Calculated properties

Q: What does PBEsol+D3 give for In5AlN6 in P3m1 ((0001) in-plane biaxial strain of -1.5%)?
A: The average volume per atom is 14.5 Å3/atom.

Q: What does DFT (PBE) give for Mn2HgSn in Pmmm ((100) in-plane biaxial strain of +1.5%)?
A: The average volume per atom is 18.3 Å3/atom.

Q: What does PET-MAD-S 1.6 (machine-learned potential) give for Nb3AlC2 in P63/mmc?
A: The average volume per atom is 13.5 Å3/atom.

Q: What does DFT (PBEsol) give for InGe in I-4m2?
A: The average volume per atom is 21.9 Å3/atom.

Task: estimate the DFT (PBE) result for KAuF4 (potassium tetrafluoroaurate) in I4/mcm.
Answer: average volume per atom 18.5 Å3/atom
In the lab, it shows a volume of 17.01 Å³/atom (diffraction).

Task: estimate the MEAM (force field) result for face-centered cubic molybdenum.
Answer: average volume per atom 15.7 Å3/atom
In experiments on Mo (Im-3m), the volume is 15.58 Å³/atom (diffraction).

Task: estimate the SevenNet-0 (machine-learned potential) result for Ni3GeSi2 in Pm (+1% uniaxial strain along [001]).
Answer: average volume per atom 12.3 Å3/atom

Q: What does PET-MAD-S 1.6 (machine-learned potential) give for Si2GeSn in R3m (+1% uniaxial deformation along [0001])?
A: The average volume per atom is 24.3 Å3/atom.

Task: estimate the PET-OMat-S+D3(BJ) (machine-learned potential) result for rocksalt ytterbium monoselenide ((001) in-plane biaxial strain of +2%).
Answer: average volume per atom 22.5 Å3/atom
In the lab, unstrained YbSe (Fm-3m) shows a volume of 26.09 Å³/atom (diffraction).

Q: What does DFT (PBE) give for HfMoWTiO8 in Pmmm ((100) in-plane biaxial strain of +1%)?
A: The average volume per atom is 11.8 Å3/atom.

Task: estimate the r2SCAN meta-GGA result for CSi7 in Pmm2.
Answer: average volume per atom 17.3 Å3/atom

Task: estimate the DFT (PBE) result for V3AlO6 in R3.
Answer: average volume per atom 20.0 Å3/atom

Q: What does MACE-MPA-0 (machine-learned potential) give for MgCdZn2O4 in P3m1?
A: The average volume per atom is 13.4 Å3/atom.

Task: estimate the rev-vdW-DF2 result for rocksalt protactinium nitride.
Answer: average volume per atom 15.1 Å3/atom

Task: estimate the GFN1-xTB (tight binding) result for Al2Ga2PAs3 in R3m.
Answer: average volume per atom 22.6 Å3/atom

Task: estimate the DFT (PBE) result for ZrWMo2N4 in P-3m1 ((11-20) in-plane biaxial strain of -1%).
Answer: average volume per atom 10.5 Å3/atom